First-principles data

Formula & Symmetry & Case & Theory & Remark & Magnetic moment [μ_B/atom] & experimental value \\
\hline
Cr1 Cu2 O2 & P$\bar{3}$m1 & - & r2SCAN & not the ground state & 0.54 & - \\
I4 Mg1 V1 & P2/m & - & HSE06+D3(BJ) & - & 0.50 & - \\
Mn1 Ru3 V2 & P4/mmm & - & PBEsol & not the ground state & 0.71 & - \\
B2 TiCo & - & - & r²SCAN+SOC & - & 0.43 & - \\
Mo1 O2 Pb1 & C2/m & - & MS0 & - & 0.00 & - \\
Ba2IrZnO6 & Fm-3m & at 3 GPa & MS-B86bl & not the ground state & 0.30 & - \\
Ti3Rh & Fm-3m & - & HSEsol & not the ground state & 0.76 & - \\
Au1 Fe1 I4 & I$\bar{4}$ & cell parameters taken from AgFeI$_{4}$ & r2SCAN & - & 0.83 & - \\
GdVO4 & P2/c & on the lattice of GdTaO4 & PBEsol & - & 1.17 & - \\
Cu1 Ni5 & P4/mmm & - & optB88-vdW & - & 0.44 & - \\
Pt3 Rh1 & P$\bar{6}$m2 & cell parameters taken from Pt$_{3}$Au & WC & - & 0.00 & - \\
Al2 Co6 Hf3 In1 & Immm & - & LDA & - & 0.20 & - \\
MnAlF5 & Immm & +1.6% biaxial strain in the (100) plane & mTASK & - & 0.71 & - \\
xenotime-type GdAsO$_{4}$ & - & - & HSE06 & - & 1.17 & - \\
TiFeCoSi & F-43m & +1.5% biaxial strain in the (001) plane, other dimensions held & vdW-DF & - & 0.25 & unstrained TiFeCoSi (F-43m): saturation moment per atom = 0.3108 μB (magnetometry) \\
Fe1 Mn2 Si1 & F$\bar{4}$3m & cell parameters taken from Mn$_{2}$FeGe & HSE03 & - & 2.78 & - \\
Bi1 S2 Ti1 & P$\bar{6}$m2 & cell parameters taken from TiBiSe$_{2}$ & PBEsol & - & 0.16 & - \\
Sr2ZrMnO6 & Fm-3m & - & AM05+U+SOC & not the ground state & 0.30 & - \\
Ruddlesden-Popper Sr$_{3}$Fe$_{2}$O$_{6}$ & I4/mmm & +1.5% [001]/[110] shear strain & WC & not the ground state & 0.80 & - \\
Al1 Mo1 Ni1 & P$\bar{6}$m2 & - & r2SCAN & doubtful & 0.31 & - \\
V3Zn & Pm-3n & on the lattice of V3Au & AM05 & - & 0.34 & - \\
Cu2 Ge1 O6 Sn1 & Pmm2 & - & PBEsol & not the ground state & 0.20 & - \\
Cd1 Gd1 Ge2 Pt1 & F222 & - & PBEsol+SOC & - & 1.38 & - \\
Al2 Ni1 Rh3 & P4/mmm & - & r2SCAN & - & 0.31 & - \\
Ge2 Mn1 Ru1 Y1 & F222 & - & r²SCAN+rVV10 & - & 0.58 & - \\
Fe2 Si1 & P$\bar{3}$m1 & (0001)-plane biaxial strain: +1% & PBEsol & - & 0.67 & - \\
Ir2CoNi & C2/m & +0.75% uniaxial strain along [100] & N12 & - & 0.52 & - \\
Ag1 Co4 Nb1 & F$\bar{4}$3m & cell parameters taken from NbAgCu$_{4}$ & PBEsol & - & 0.67 & - \\
Co1 Sc1 & Pm$\bar{3}$m & - & HISS & - & 0.18 & - \\
Eu1 In2 Mg6 & P4/mmm & - & r2SCAN & - & 0.76 & - \\
Mn3FeAl4 & P4/mmm & - & LDA & - & 0.74 & - \\
KErS2 & R-3m & - & HSE06 & not the ground state & 0.75 & - \\